Computed values

Within MACE-MPA-0 (machine-learned potential), AgInOS (P21/c, No. 14) (remark: doubtful) is found to have a heat of formation of -0.83 eV atom⁻¹.
VZrS2Se2 (P-3m1, No. 164) (at 2 GPa) was studied in DFT-LDA (remark: doubtful: the average over energy may be far from the value at the Fermi level itself, and can even change the other way), where its near-Fermi-level density of states (DOS, window half-width ≈ 0.2 eV) equals 0.433 states/eV per atom and its near-E_F spin polarization equals 12.55 %.
Within PBE0, SrPbHf2O6 (Pmma, No. 51) (67% unlike-species pairs, Pmma ordering) is found to have a calculated bandgap of 5.28 eV.
Within HSE06+D3, AsO2 (C2/m) is found to have a calculated minimum direct band gap of 4.130 eV.
BaNpO3 (Pm-3m, No. 221) was studied in HSE06 hybrid DFT, where its largest on-site spin moment equals 2.586 μB.
Within HSE06 hybrid DFT, BaAgLiSe2 (Cmme) is found to have an effective mass of electrons of 0.21 m_e.
Within PET-OMat-S (machine-learned potential), Mg4SSe2Te (C222) (-1.6% uniaxial strain along [001]) is found to have a mean atomic volume of 27.5 Å³/atom.
Within GGA-PBEsol, SnIn2Se2Te2 (I-4m2, No. 119) is found to have a heat of formation of -0.25 eV atom⁻¹.
Within GGA-PBEsol, CrFe5Cu2 (I4/mmm) (remark: doubtful) is found to have a heat of formation of 0.12 eV atom⁻¹.
K2PbSnGeS4 (Cm, No. 8) was studied in PET-MAD-S 1.6 (machine-learned potential), where its mean atomic volume equals 27.2 Å³/atom.
Within MACE-MPA-0+D3(BJ) (machine-learned potential), CaHgPH (R-3m) is found to have a heat of formation of -0.51 eV atom⁻¹.
Mg6CdAl (P4/mmm, No. 123) (at the lattice parameters of Mg6InAl) was studied in GGA-PBEsol, where its near-Fermi-level density of states (DOS, window half-width ≈ 0.2 eV) equals 0.403 states/eV per atom.
Within vdW-DF-C09, LaSeCl (Pmmn, No. 59) is found to have a heat of formation of -2.31 eV atom⁻¹.
Within r2SCAN meta-GGA, CoV3Ge2 (P3m1, No. 156) (remark: doubtful) is found to have a magnetic moment of 0.46 μ_B/atom.
Mg2SnSe4 (Cmc21, No. 36) was studied in MACE-MPA-0 (machine-learned potential), where its mean atomic volume equals 24.4 Å³/atom.
ScHfNO2 (I212121, No. 24) (+1% (001) biaxial strain) was studied in HSE06 hybrid DFT, where its unit-cell edge length a equals 5.413 Å, its b-axis lattice constant equals 5.727 Å, its c equals 7.925 Å, its ρ equals 7.285 g/cm^3, its average nearest-neighbor distance equals 2.078 Å and its minimum first-shell coordination distance d_min of Hf equals 2.046 Å.
Within SevenNet-l3i5 (machine-learned potential), CuZr2Sb3 (P-4m2) (-1% biaxial strain in the (001) plane) is found to have a mean atomic volume of 22.1 Å³/atom. Measurements on unstrained CuZr2Sb3 (P-4m2) find a volume of 22.51 Å³/atom (diffraction).
Within r2SCAN meta-GGA, Hf2Nb2B3 (C2/m, No. 12) (+2% (001) biaxial strain) is found to have a mean atomic volume of 15.1 Å³/atom.
Within SevenNet-0 (machine-learned potential), Al5GaPN2Sb3 (Cm) is found to have a mean atomic volume of 20.3 Å³/atom.
monobromosilane (Cmc21, No. 36) was studied in rVV10, where its lowest zone-center optical phonon frequency (negative if imaginary) equals 45.21 cm⁻¹.
CoSnCl6 (R-3) was studied in HSE06 hybrid DFT (remark: doubtful: it includes the strain energy of another functional's geometry), where its heat of formation equals -1.00 eV atom⁻¹.
Within HSE06 hybrid DFT, SnHg3Se4 (I-42m) (+1% uniaxial strain along [100]) is found to have a c of 12.57 Å, a ρ of 6.792 g/cm^3, an average nearest-neighbor distance of 2.715 Å, a minimum first-shell coordination distance d_min of Sn of 2.881 Å, a longest Sn–neighbour distance in the first coordination sphere of 2.881 Å and a strain averaged over the two transverse directions of -0.438 %.
Cd2STe (Pmc21, No. 26) was studied in Stillinger-Weber (force field), where its Voigt–Reuss–Hill shear modulus equals 26.94 GPa, its polycrystalline Young's modulus (Hill) equals 68.41 GPa, its Poisson's ratio (Hill) equals 0.270, its longitudinal sound velocity v_l (polycrystalline) equals 3.946 km s⁻¹, its shear sound speed (polycrystalline) equals 2.216 km s⁻¹ and its θ_D^el equals 238.7 K.
CuAs2O6 (P-1) was studied in PBEsol+DMFT, where its max. long-lived d moment (PM state) equals 0.835 μB and its largest instantaneous d-electron local moment equals 0.931 μB.
Li2WF6 (P312) was studied in MS-B86bl (remark: doubtful: it relaxed to a cell whose proportions differ from the given one's by over 8%), where its heat of formation equals -2.31 eV atom⁻¹.
Within DFT-LDA, RhPt5 (P4/mmm, No. 123) (remark: doubtful: it includes the strain energy of another functional's geometry) is found to have a heat of formation of 0.02 eV atom⁻¹.
KMg2F5 (Immm) was studied in r2SCAN meta-GGA (remark: doubtful), where its harmonic mean of the directional hole effective masses equals 3.583 m_e.
Within MACE-MPA-0 (machine-learned potential), HfNb3Co8Al4 (Pm-3m, No. 221) is found to have an incompressibility of 205 GPa.
Within r2SCAN meta-GGA, Ti3GeN2 (P63/mmc, No. 194) (-0.75% (11-20) biaxial strain) is found to have a calculated bandgap of 0.00 eV.
Mg2CuScS4 (I-42m, No. 121) was studied in PBE0, where its mean atomic volume equals 22.0 Å³/atom.
Within HSE06 hybrid DFT, palmierite-type Ba3Nb2O8 (R-3m) is found to have a calculated bandgap of 6.17 eV.
Within MS1, Pb2FeNbO6 (Fm-3m, No. 225) (remark: not the ground state; doubtful: the cell isn't fully relaxed) is found to have a mean atomic volume of 12.4 Å³/atom.